Q: What does PBE+U give for Cu3Ni9O16 (No. 115)?
A: The calculated gap between filled and empty bands at the mesh's k-points, which can be wider than the band gap (0 if under 0.1 eV) is 0.00 eV.

Q: What does PBE+U give for barium nickel vanadate (BaNi2V2O8) (No. 148)?
A: The magnetic moment is 0.00 μB/atom.

Task: estimate the GGA-PBEsol result for ZnMgSi2N4 (No. 4) (uniaxially strained by +0.8% along [100]).
Answer: calculated band gap 3.62 eV

Q: What does BLYP give for KBiO2 (R-3m)?
A: The volume is 18.6 Å³/atom.
When KBiO2 (C2/c) is measured, the volume is 18.92 Å³/atom (diffraction).

Task: estimate the HSE06 hybrid DFT result for a 2D form of hafnium disulphide (HfS2).
Answer: ionization potential 6.89 eV

Task: estimate the r2SCAN meta-GGA result for Co8Ta3Ti (No. 115) (remark: doubtful: it includes the strain energy of another functional's geometry).
Answer: formation energy -0.11 eV/atom

Task: estimate the PET-OMAD-S (machine-learned potential) result for Sn3SeTe2 (No. 164) (biaxially strained by -1.2% in the (0001) plane).
Answer: lowest optical phonon at the zone centre (negative if imaginary) 29.72 cm⁻¹

Task: estimate the GGA-PBE result for K2AgF4 (C2/m).
Answer: formation energy -2.04 eV/atom

Task: estimate the MACE-MPA-0+D3(BJ) (machine-learned potential) result for tantalum(V) oxide (Ta2O5) (No. 55) (remark: doubtful: it relaxed to a cell whose proportions differ from the given one's by over 8%).
Answer: volume 16.6 Å³/atom
As measured, Ta2O5 (Pmmm) has a volume of 12.73 Å³/atom (diffraction).

Task: estimate the GGA-PBE result for Zn2CaAs2 (No. 164) (remark: without LO-TO splitting).
Answer: highest zone-center phonon 218 cm-1

Q: What does Stillinger-Weber (force field) give for ordered ZnS0.6Se0.4 (No. 160) (uniaxially strained by +2.4% along [1-100])?
A: The volume is 21.2 Å³/atom.

Q: What does r²SCAN+rVV10 give for HfSSe (No. 156) (sheared by +4.5% between the [0001] and [1-100] axes) (remark: without LO-TO splitting)?
A: The highest zone-center phonon is 308 cm-1.

Q: What does PBE+U give for Cr2CoO5 (No. 4)?
A: The lattice constant a is 5.497 Å, the lattice constant b is 5.017 Å, the lattice constant c is 7.082 Å and the β of the conventional cell is 106.8 °.

Q: What does GGA-PBEsol give for Cd6SeTe5 (P3m1)?
A: The electron effective mass is 0.05 m_e.

Task: estimate the HSE06 hybrid DFT result for Ag2TaNbO6 (R3) (+3% biaxial strain in the (0001) plane).
Answer: calculated smallest direct gap 3.547 eV

Task: estimate the GGA-PBEsol result for a 2D form of ordered Sn0.5Ge0.5O (uniaxial strain εxx = +1.2%, x ∥ shortest lattice vector).
Answer: ionization potential 5.45 eV

Task: estimate the GGA-PBEsol result for Al4GaYN6 (No. 8) (lattice fixed to that of ScGaAl4N6).
Answer: mean distance to the nearest neighbour 1.893 Å and mean distance from the Y site to its 4 nearest neighbours 2.138 Å

Q: What does MACE-MPA-0 (machine-learned potential) give for Ti2PtNiSi4 (Pm) (-1.6% biaxial strain in the (001) plane)?
A: The energy relative to the unstrained cell is 2.229 meV/atom and the mean in-plane stress, positive in tension is -1.518 GPa.

Q: What does PW91 give for CuAl (No. 2)?
A: The density of states within about 0.2 eV of the Fermi level is 0.215 states/eV per atom.

Task: estimate the GGA-PBE result for gadolinium oxyselenide (Gd2O2Se) (No. 164) (ε = -3.6% along [0001], all other strain components zero).
Answer: magnetic moment 2.80 μB/atom

Q: What does revTPSS give for Cu2NiPbS4 (I-4)?
A: The calculated band gap is 0.00 eV.

Q: What does GGA-PBE give for CdMnSm4 (No. 216)?
A: The lattice constant a is 13.88 Å.

Task: estimate the optB88-vdW result for Al (I-43d).
Answer: volume 18.4 Å³/atom
Experimentally, Al (Fm-3m) has a volume of 16.60 Å³/atom (diffraction).

Q: What does GGA-PBE give for Pd5Ni4Co (No. 187) (remark: doubtful: it includes the strain energy of another functional's geometry)?
A: The formation energy is 0.19 eV/atom.

Task: estimate the PBE+U result for FeLuO3 (No. 9).
Answer: lattice constant a 10.40 Å, lattice constant b 6.003 Å, lattice constant c 11.72 Å and β of the conventional cell 90.10 °

Q: What does PW91 give for AlGaInSb3 (No. 156) (uniaxially strained by +2.25% along [1-100])?
A: The energy relative to the unstrained cell is 3.217 meV/atom and the uniaxial stress, positive in tension is 1.433 GPa.

Task: estimate the HSE06@PBE result for CsRbI8 (Pc) (+1% biaxial strain in the (001) plane).
Answer: calculated band gap 2.61 eV

Task: estimate the r2SCAN meta-GGA result for WTiCN (No. 160) (P = 12 GPa).
Answer: density of states within about 0.2 eV of the Fermi level 0.303 states/eV per atom and mean Fermi velocity 6.763 10⁵ m/s

Q: What does HSE06@PBE give for Be2RbBO3F2 (No. 155) (lattice fixed to that of KBe2BO3F2)?
A: The calculated band gap is 8.28 eV.
Measurements on unstrained Be2RbBO3F2 (R32) find an optical gap of 7.75 eV (UV absorption edge).

Task: estimate the GGA-PBE result for NiCo3GeSi3 (No. 146).
Answer: density of states within about 0.2 eV of the Fermi level 0.406 states/eV per atom

Q: What does GGA-PBE give for ordered Hf0.25Zr0.75S2 (No. 25)?
A: The volume is 20.8 Å³/atom.

Task: estimate the GGA-PBEsol result for GaInPAs (No. 156) (uniaxially strained by +2.25% along [0001]) (remark: without LO-TO splitting).
Answer: highest zone-center phonon 324 cm-1